| Crystal | Space group | Case | Method | Remark | Result | measured |
|---|---|---|---|---|---|---|
| wurtzite magnesium telluride | - | - | PET-MAD-S 1.6 (machine-learned potential) | - | cell volume per atom 33.8 Å³/atom | volume 33.00 Å³/atom (diffraction) |
| HfTiO4 | P21212 | - | PBEsol | doubtful | average electron effective mass 3.71 mₑ | - |
| GeSSe | - | sheet, +2% biaxial strain in its plane | PBE+D3(BJ) | - | ΔE vs. the undeformed cell 9.135 meV per atom; mean in-plane 2D stress (positive = tensile) 1.953 N/m | - |
| InS (indium(II) sulfide) | Fm-3m | at 1 gigapascals | PBE+SOC | - | cell volume per atom 23.1 Å³/atom | InS (Pnnm) at ambient pressure: volume 23.29 Å³/atom (diffraction) |
| CsCl-type CuZr | - | -0.5% [110] uniaxial strain | PBEsol | - | cell volume per atom 16.8 Å³/atom | - |
| RuNiGaAl | P4mm | (001) biaxial strain, ε = -2% | r²SCAN | - | DOS near E_F (about ±0.2 eV) 0.335 states/eV per atom; mean Fermi velocity ⟨v_F⟩ 5.510 10⁵ m/s | - |
| AgCuAl3 | Cm | +2.4% [100] uniaxial strain | PBEsol | - | cell volume per atom 15.1 Å³/atom | - |
| RbGaCuAs2 | P-4m2 | - | LDA | - | a-axis lattice constant 3.859 Å; unit-cell parameter c 8.382 Å; density 4.904 g/cm^3; average distance from each atom to its closest neighbor 2.631 Å | - |
| Li6O2ClBr | P4/mmm | -1% biaxial strain in the (001) plane | PBEsol | doubtful | reciprocal of the direction-averaged inverse hole effective mass 1.134 mₑ | - |
| WO3 | Pm-3m | +1.6% uniaxial strain along [001], other dimensions held | SevenNet-l3i5 (machine-learned potential) | - | ΔE vs. the undeformed cell 6.413 meV per atom; uniaxial normal stress (compression negative) 8.680 GPa | - |
| gamma-iron disilicide | - | - | PBE | - | bulk modulus B_0 173 GPa | FeSi2 (Cmce): bulk modulus 243.5 GPa |
| PbCd3S4 | R3m | - | LDA | - | reciprocal of the direction-averaged inverse hole effective mass 0.950 mₑ | - |
| MgZnO2 | Cm | +1.5% uniaxial strain along [010] | PBE | doubtful | reciprocal of the direction-averaged inverse hole effective mass 0.968 mₑ | - |
| Ge2ScSbTe5 | Cm | - | MACE-MPA-0 (machine-learned potential) | - | formation energy per atom -0.39 eV/atom | - |
| GaAl3Sb2As2 | Amm2 | - | PBEsol | - | bulk modulus B_0 61 GPa | - |
| PtAgCu2 | R-3m | +0.8% [0001] uniaxial strain | PBE | - | a-axis lattice constant 2.763 Å; unit-cell parameter c 52.81 Å; density 12.28 g/cm^3; average distance from each atom to its closest neighbor 2.707 Å; d_min(Pt–first shell) 2.675 Å; longest Pt bond length in the first coordination shell 2.763 Å | - |
| tetragonal PbTiO3 | P4mm | - | PBE | doubtful: it includes the strain energy of another functional's geometry | relative total energy (Pm-3m phase taken as zero) -36.39 meV per atom | - |
| AuBi2Sb2 | Aea2 | - | MACE-MPA-0 (machine-learned potential) | - | min. optical phonon freq. at Γ (imag. as negative) 14.59 cm⁻¹ | - |
| NiSi (nickel monosilicide) | Pmmn | at 8 gigapascals | PBE | - | cell volume per atom 11.2 Å³/atom | NiSi (Pnma) at ambient pressure: volume 12.09 Å³/atom (diffraction) |
| LiAgSn2 | P-3m1 | - | PW91 | - | DOS near E_F (about ±0.2 eV) 0.387 states/eV per atom; mean Fermi velocity ⟨v_F⟩ 9.295 10⁵ m/s | - |
| AlB2-type HfB2 | P6/mmm | +2.4% biaxial strain in the (0001) plane, other dimensions held | PBEsol | - | average distance from each atom to its closest neighbor 2.075 Å; d_min(B–first shell) 1.848 Å; longest B bond length in the first coordination shell 1.848 Å | - |
| SnGe3Si12 | Cm | (100) biaxial strain, ε = +0.8% | PET-MAD-S 1.6 (machine-learned potential) | - | cell volume per atom 21.6 Å³/atom | - |
| LaSi2NbO8 | I-4m2 | on the lattice of YSi2NbO8 | r²SCAN | - | average distance from each atom to its closest neighbor 1.706 Å; La-site bond length averaged over the 8 nearest neighbours 2.341 Å | - |
| In2GaPAs2 | P3m1 | +1% uniaxial strain along [0001] | PBEsol | - | ΔE vs. the undeformed cell 0.815 meV per atom; uniaxial normal stress (compression negative) 1.063 GPa | - |
| Ti2MoN3 | Immm | at 8 GPa | PBE | - | DOS near E_F (about ±0.2 eV) 0.460 states/eV per atom | - |
| LaYAl2O6 | R32 | +1.2% biaxial strain in the (0001) plane | PBE | - | computed E_gap 4.49 eV | - |
| Bi2WO6 | Aea2 | - | PBEsol | - | reciprocal of the direction-averaged inverse hole effective mass 4.314 mₑ | - |
| PbF2 | Fm-3m | - | PBEsol | doubtful | reciprocal of the direction-averaged inverse hole effective mass 4.787 mₑ | - |
| Ge3S2Se | P-3m1 | - | PBEsol | - | formation energy per atom -0.27 eV/atom | - |
| BaSnS2 | R-3m | - | PBE | - | reciprocal of the direction-averaged inverse hole effective mass 0.578 mₑ; isotropic shear modulus μ (Hill approximation) 25.29 GPa; Hill-averaged Young's modulus 64.47 GPa; C11 77.72 GPa; C12 26.63 GPa | - |
| ZnCdSSe | Pm | -2% [010] uniaxial strain | GLLB-SC | - | average electron effective mass 0.14 mₑ | - |
| ZrTi3N4 | C2/m | (010)-plane biaxial strain: +3%, cell clamped out of plane | GFN1-xTB (tight binding) | - | ΔE vs. the undeformed cell 27.59 meV per atom; mean in-plane normal stress in the tension-positive convention 14.08 GPa | - |